First-principles data

Ir$_2$CuZn$_5$ (space group I4/mmm); DFT (r2SCAN) (remark: doubtful: it includes the strain energy of another functional's geometry); heat of formation: -0.22 eV per atom
HfNbF$_6$ (space group Fm$\bar{3}$m); r²SCAN+SOC (remark: doubtful: a missing or small moment may come from starting with too little spin, or none); electronic DOS in a window of about ±0.2 eV centered on the Fermi energy: 1.272 states/eV per atom
rhombohedral RbLi2SbCl6 (space group R-3); DFT (PBEsol); bulk modulus B: 15 GPa
BaCdS$_2$O$_8$ (space group R$\bar{3}$); MS-PBEl (remark: doubtful: it includes the strain energy of another functional's geometry); heat of formation: -1.76 eV per atom
CuIn2AsSe2 (space group I-4m2); DFT (r2SCAN); G$_H$: 24.60 GPa; Hill-averaged Young's modulus: 64.87 GPa; stiffness matrix element C11: 101.4 GPa; stiffness matrix element C12: 30.03 GPa; stiffness matrix element C13: 49.10 GPa; stiffness matrix element C33: 77.53 GPa
Sc2GeO5 (space group C2/c), +2% uniaxial strain along [010]; DFT (r2SCAN); first-shell Sc bond distance (max.): 2.191 angstrom; average lateral strain: -0.595 %
BaAsO$_3$ (space group Fm$\bar{3}$m); DFT (r2SCAN) (remark: doubtful); hole effective mass (harmonic mean over directions): 0.626 m₀
SbVO4 (space group Cmc21); rMGGAC; calculated E$_{gap}$: 1.90 eV
Si$_5$Se$_5$S (space group Cm); DFT (LDA); volume per atom: 19.9 Å3/atom
Mg$_3$Y$_3$Hg$_3$TlIn$_2$ (space group Imm2); DFT (r2SCAN); volume per atom: 23.7 Å3/atom
Zr2WC2 (space group P4/mbm); hybrid DFT (HSE06); calculated E$_{gap}$: 0.00 eV
InGaSSe (space group P6$_3$mc); MACE-MPA-0+D3(BJ) (machine-learned potential); lowest optical phonon frequency at Γ (imaginary shown as negative): 20.20 cm^-1
MoO2 (space group Fm-3m); OFR2; largest atomic spin magnetic moment: 1.786 μ_B
Mg$_2$Mn$_2$S$_3$Se (space group C2/m); hybrid DFT (HSE06); calculated E$_{gap}$: 2.62 eV
Rh$_6$AgAuZn$_4$ (space group I4/mmm); DFT (PBEsol); lowest optical phonon frequency at Γ (imaginary shown as negative): 61.30 cm^-1
Lu2BiO2 (space group I4/mmm); hybrid DFT (HSE06); electronic DOS in a window of about ±0.2 eV centered on the Fermi energy: 0.087 states/eV per atom
Li$_3$MgO (space group Pm$\bar{3}$m); DFT (r2SCAN); electronic DOS in a window of about ±0.2 eV centered on the Fermi energy: 0.441 states/eV per atom
Sn$_3$As$_4$ (space group P$\bar{4}$3m), pressure: 1 GPa; B3PW91; calculated minimum direct band gap: 1.697 eV
TaPtSe$_3$Te (space group Cm); r²SCAN+rVV10; electronic DOS in a window of about ±0.2 eV centered on the Fermi energy: 0.552 states/eV per atom
Y$_3$Pt$_3$Sn (space group Cmcm); AM05 (remark: doubtful: it includes the strain energy of another functional's geometry); heat of formation: -1.06 eV per atom
TaSe$_2$ (tantalum diselenide) (space group R$\bar{3}$m), -1.6% (0001) biaxial strain; optB88-vdW; electronic DOS in a window of about ±0.2 eV centered on the Fermi energy: 0.534 states/eV per atom; mean Fermi speed: 5.119 10⁵ m/s
SnClI$_3$ (space group P6$_3$mc); DFT (LDA) (remark: doubtful: it includes the strain energy of another functional's geometry); heat of formation: -0.74 eV per atom
Na$_3$Ag$_3$As$_2$ (space group R$\bar{3}$m), uniaxial strain ∥ [1$\bar{1}$00]: +2.4%; hybrid DFT (HSE06); calculated minimum direct band gap: 1.081 eV; energy relative to the unstrained structure: 1.031 meV/atom; uniaxial stress σ (positive in tension): 0.583 GPa
Sc$_2$Zr$_3$Co$_2$ (space group C2/m); DFT (PBEsol); volume per atom: 18.9 Å3/atom
Y$_2$Co$_2$CSn$_2$ (space group C2/m); DFT (PBEsol); heat of formation: -0.53 eV per atom
γ′-Ni3Al (space group Pm-3m), +2% biaxial strain in the (001) plane; OFR2; net spin moment: 0.19 μB/atom [observed: unstrained Ni3Al (L12, Pm-3m): saturation moment per atom = 0.0575 μB]
YAu$_3$B$_2$ (space group P6/mmm); r²SCAN+rVV10; electronic DOS in a window of about ±0.2 eV centered on the Fermi energy: 0.516 states/eV per atom
CsK2Cr3Te6 (space group C2/m), spins alternating (100) planes; DFT (PBEsol); net spin moment: 0.00 μB/atom
AgZnCdTlS$_4$ (space group Ama2); PET-OMat-S+D3(BJ) (machine-learned potential); heat of formation: -0.46 eV per atom
CsMnCl3 (space group Pm-3m); DFT (PBEsol); volume per atom: 25.1 Å3/atom [observed: CsMnCl3 (R3m): volume = 28.11 Å³/atom (diffraction)]
Sr$_2$Pd$_3$CdBi$_4$ (space group P$\bar{4}$m2); hybrid DFT (HSE06); volume per atom: 26.5 Å3/atom
La2Au3Al4Ge (space group P-4m2), -3% uniaxial strain along [100]; DFT (r2SCAN); electronic DOS in a window of about ±0.2 eV centered on the Fermi energy: 0.358 states/eV per atom; energy relative to the unstrained structure: 5.948 meV/atom; uniaxial stress σ (positive in tension): -3.318 GPa